{"compound": "HfTaAl", "space_group": "P63/mmc", "method": "PET-OMAD-S (machine-learned potential)", "bulk modulus B [GPa]": 135}
{"compound": "C5H3Cl2HgI2P", "space_group": "C2/c", "method": "MACE-MPA-0+D3(BJ) (machine-learned potential)", "volume [Å³/atom]": 21.4}
{"compound": "CeSi2", "space_group": "I41/amd", "system": "cell parameters taken from PuSi2", "method": "DFT (r2SCAN)", "DOS within ~0.2 eV of E_F [states/eV per atom]": 1.449}
{"compound": "Cd3SbCl3", "space_group": "Pm-3m", "method": "optB88-vdW", "remark": "without LO-TO splitting", "highest optical phonon frequency at Γ [1/cm]": 168}
{"compound": "TaNb2Al12", "space_group": "Cm", "method": "DFT (r2SCAN)", "avg. NN distance at the Ta site (10 neighbors) [Å]": 2.763}
{"compound": "BaSr3O3", "space_group": "Ima2", "method": "DFT-PBEsol", "volume [Å³/atom]": 27.0}
{"compound": "GdCuO2", "space_group": "R-3m", "method": "PBEsol+U+SOC", "magnetic moment per atom [Bohr magnetons per atom]": 1.74}
{"compound": "Ba4Pd4Li3CuZn4", "space_group": "R3m", "method": "DFT (r2SCAN)", "elastic constant C33 [GPa]": 58.67, "elastic constant C44 [GPa]": 9.69, "isotropic Poisson ratio (VRH)": 0.340, "isotropic aggregate V_P [km s⁻¹]": 3.294, "isotropic aggregate V_S [km s⁻¹]": 1.620, "Debye temperature Θ_D from the average sound velocity [K]": 187.7}
{"compound": "C7H6N2S8", "space_group": "C2", "method": "HSE06+D3(BJ)", "remark": "doubtful: a missing or small moment may come from starting with too little spin, or none", "DOS within ~0.4 eV of E_F [states/eV per atom]": 0.108}
{"compound": "ZrTi3S8", "space_group": "C2/m", "method": "PET-MAD-S 1.6+D3(BJ) (machine-learned potential)", "energy per atom referenced to the R-3m atomic arrangement [meV atom⁻¹]": -0.211}
{"compound": "H2Ca2O3", "space_group": "P-3m1", "system": "ε_[11-20] = -0.8%, uniaxial", "method": "GLLB-SC", "remark": "doubtful", "direction-averaged hole mass m_h (harmonic mean) [mₑ]": 2.138}
{"compound": "CTe2", "space_group": "P42/mnm", "method": "optPBE-vdW", "volume [Å³/atom]": 39.1}
{"compound": "TiRh", "space_group": "P4/mmm", "system": "-2% biaxial strain in the (001) plane", "method": "AM05", "DOS within ~0.2 eV of E_F [states/eV per atom]": 1.187, "average electron speed at the Fermi level [10⁵ m/s]": 3.756}
{"compound": "HfCrNb2C4", "space_group": "C2/m", "method": "MACE-MPA-0 (machine-learned potential)", "lowest Γ-point phonon frequency excluding acoustic modes (imaginary reported as negative) [1/cm]": -65.35}
{"compound": "Pb2HgSnS4", "space_group": "R-3m", "method": "DFT (r2SCAN)", "formation energy per atom [eV atom⁻¹]": -0.46}
{"compound": "SrPb2SnTe3S", "space_group": "Pm", "system": "ε_[100] = -2%, uniaxial", "method": "hybrid DFT (HSE06)", "longest center-to-vertex distance in the S coordination polyhedron [Å]": 3.040, "avg. transverse strain ε_T [%]": 0.650}
{"compound": "alpha-cristobalite SiO2", "space_group": "P41212", "method": "HSE06+BSE", "binding energy of the lowest zero-momentum exciton [eV]": 1.375, "refractive index at 589 nm including excitonic effects": 1.565, "measured": "refractive index 1.484 (α-cristobalite, at 589.2 nm); SiO2 (α-quartz, P3121): exciton binding energy 0.6 eV (single crystal, approximate, absorption edge minus first exciton peak)"}
{"compound": "Cd5S4Se", "space_group": "I4/m", "system": "-1% uniaxial strain along [001]", "method": "hybrid DFT (HSE06)", "absorption edge at α = 10 μm⁻¹ [eV]": 3.208, "reflectivity at 589 nm [%]": 24.68, "n at 589 nm": 2.975, "extinction coefficient k at 589 nm": 0.004, "n at 193 nm": 1.671, "extinction coefficient k at 193 nm": 2.021}
{"compound": "HRhS2", "space_group": "Pmn21", "system": "biaxially strained by +1.6% in the (010) plane", "method": "PET-MAD-S 1.6+D3(BJ) (machine-learned potential)", "volume [Å³/atom]": 15.9}
{"compound": "Ga3Al3P2Sb4", "space_group": "Cm", "method": "DFT (r2SCAN)", "volume [Å³/atom]": 26.0}
{"compound": "AlSiO3", "space_group": "P-31m", "method": "SevenNet-l3i5+D3(BJ) (machine-learned potential)", "elastic constant C44 [GPa]": 40.18, "isotropic Poisson ratio (VRH)": 0.248, "isotropic aggregate V_P [km s⁻¹]": 8.198, "isotropic aggregate V_S [km s⁻¹]": 4.744, "Debye temperature Θ_D from the average sound velocity [K]": 704.7}
{"compound": "CrV3C2N2", "space_group": "P-6m2", "method": "PBEsol+DMFT", "largest long-lived d-shell local moment in the paramagnetic state [Bohr magnetons]": 0.341, "largest equal-time local magnetic moment of any d shell [Bohr magnetons]": 1.929, "quasiparticle mass enhancement": 1.390}
{"compound": "CdGe3Zn2O6", "space_group": "Cmm2", "method": "rev-vdW-DF2", "formation energy per atom [eV atom⁻¹]": -1.10}
{"compound": "TaCu2In", "space_group": "P4/mmm", "method": "PET-OMat-S (machine-learned potential)", "formation energy per atom [eV atom⁻¹]": 0.10}
{"compound": "BeCdSi2As4", "space_group": "I-4", "method": "DFT (r2SCAN)", "formation energy per atom [eV atom⁻¹]": -0.21}
{"compound": "B5NPAs3", "space_group": "Imm2", "method": "MACE-MPA-0 (machine-learned potential)", "remark": "without LO-TO splitting", "highest optical phonon frequency at Γ [1/cm]": 767}
{"compound": "BaSrMg2Si2", "space_group": "P4mm", "system": "ε = -3.6% along [100], all other strain components zero", "method": "DFT (r2SCAN)", "average distance from each atom to its closest neighbor [Å]": 2.941, "shortest Si–X distance (X in the first shell) [Å]": 2.731, "longest center-to-vertex distance in the Si coordination polyhedron [Å]": 2.822}
{"compound": "MnCo2Ge", "space_group": "Fm-3m", "system": "biaxially strained by +1% in the (111) plane", "method": "HISS", "remark": "doubtful", "E_strained − E_unstrained [meV atom⁻¹]": 1.655, "average of the two in-plane principal stresses (tension taken as positive) [GPa]": 2.297}
{"compound": "MnFe2Si", "space_group": "Fm-3m", "system": "-1.5% biaxial strain in the (001) plane", "method": "hybrid DFT (HSE06)", "magnetic moment per atom [Bohr magnetons per atom]": 1.87, "measured": "unstrained MnFe2Si (Fm-3m): saturation moment per atom 0.525 μB (magnetization)"}
{"compound": "Cu3BiO4", "space_group": "I-42m", "method": "hybrid DFT (HSE06)", "magnetic moment per atom [Bohr magnetons per atom]": 0.25}
{"compound": "BaCa6", "space_group": "R-3", "method": "DFT-PBEsol", "calculated bandgap energy [eV]": 0.00}
{"compound": "ZrV2C2", "space_group": "Immm", "method": "DFT (r2SCAN)", "calculated bandgap energy [eV]": 0.00}